Calculated properties

1. AlSnSeS [Ima2]: HSE06 theoretical band gap Eg 0.00 eV
2. Ge2Si [I-4m2]: HSE06 theoretical band gap Eg 1.05 eV
3. ordered Mg0.2Zn0.8Se0.6Te0.4 [R3m], +2% biaxial strain in the (0001) plane, other dimensions held: HSE06 theoretical band gap Eg 1.49 eV
4. Cs4PbSb4Sn3 [P3m1]: GW (G₀W₀@r2SCAN) theoretical band gap Eg 0.43 eV
5. C4Cr2SiZr [P3m1], on the lattice of TiCr2SiC4: TPSS theoretical band gap Eg 0.00 eV
6. Ir3Na3S5Se [Cm]: HSE06 theoretical band gap Eg 2.08 eV
7. ordered ZnS0.5Se0.25Te0.25 [I-42m]: HSE06 theoretical band gap Eg 2.36 eV
8. Al3BP4 [R3m]: GW (G₀W₀@r2SCAN) theoretical band gap Eg 2.14 eV
9. O7Si2SrZr [C2], +1% biaxial strain in the (001) plane: r²SCAN theoretical band gap Eg 5.19 eV
10. Y3Fe2In [P4/mmm]: HSE06 (remark: doubtful: it relaxed to a cell whose proportions differ from the given one's by over 8%) theoretical band gap Eg 0.00 eV
11. Ba3Se2Te [P-3m1]: DD-RSH-CAM theoretical band gap Eg 2.88 eV
12. Ruddlesden-Popper Ba2ZrO4 [I4/mmm], -3% biaxial strain in the (001) plane: RS-DDH+SOC theoretical band gap Eg 5.48 eV
13. LiNbO3-type magnesium titanate [R3c], +2% biaxial strain in the (10-10) plane: PBEsol theoretical band gap Eg 3.43 eV [experimental value: unstrained MgTiO3 (geikielite, R-3): band gap = 3.7 eV]
14. HgO [Pm-3n], on the lattice of CdO: AM05 theoretical band gap Eg 0.00 eV [experimental value: unstrained HgO (montroydite, Pnma): band gap = 1.9 eV]
15. O7Si2SnTi [C2]: MS-PBEl theoretical band gap Eg 1.80 eV
16. Pd5Si [R32]: HSE06 theoretical band gap Eg 0.00 eV
17. Li2InGaSe4 [I-4], +3% uniaxial strain along [001]: r2SCAN+D3(BJ) theoretical band gap Eg 2.42 eV
18. CdPRb [P-6m2], on the lattice of CsCdP: HSE06 theoretical band gap Eg 0.58 eV
19. chalcopyrite Ga0.5Al0.5N: LDA theoretical band gap Eg 3.07 eV
20. Ba3NF3 [Pm-3m]: TPSSh theoretical band gap Eg 1.44 eV
21. NaLiS [F-43m]: LDA theoretical band gap Eg 2.94 eV
22. AlAsGa2P2 [P-3m1]: HSE06 theoretical band gap Eg 0.00 eV
23. Sr3V2O8 (strontium orthovanadate) [R-3m]: HSE06 theoretical band gap Eg 5.40 eV [experimental value: optical gap = 3.85 eV (rhombohedral, fundamental absorption boundary, optical absorption)]
24. ordered In0.5Ga0.25Al0.25Sb [Cm]: GW (G₀W₀@HSE06) theoretical band gap Eg 0.77 eV
25. AgRbSe [P63/mmc], on the lattice of RbAgS: HSE06 theoretical band gap Eg 1.13 eV
26. beta-cristobalite silica [I-42d]: r2SCANh theoretical band gap Eg 7.43 eV [experimental value: SiO2 (amorphous, fused silica): band gap = 9.0 eV (298 K)]
27. B2BaMgS6Sr [Cm]: PBEsol theoretical band gap Eg 1.50 eV
28. AgSe2Tm [P-421m]: PBEsol theoretical band gap Eg 0.00 eV
29. CuLiMgZn [F-43m]: vdW-DF3-opt1 theoretical band gap Eg 0.00 eV
30. AuGaNi2 [P4/mmm], +1.2% biaxial strain in the (001) plane: r2SCAN-L theoretical band gap Eg 0.00 eV
31. KNi2Se2 [I4/mmm], at 4 GPa: rev-vdW-DF2 theoretical band gap Eg 0.00 eV [experimental value: KNi2Se2 (I4/mmm) at ambient pressure: band gap = 0 eV (metallic, no gap)]
32. Sr4MgSe5 [R-3m], on the lattice of Ca4MgSe5: HSE12 theoretical band gap Eg 2.90 eV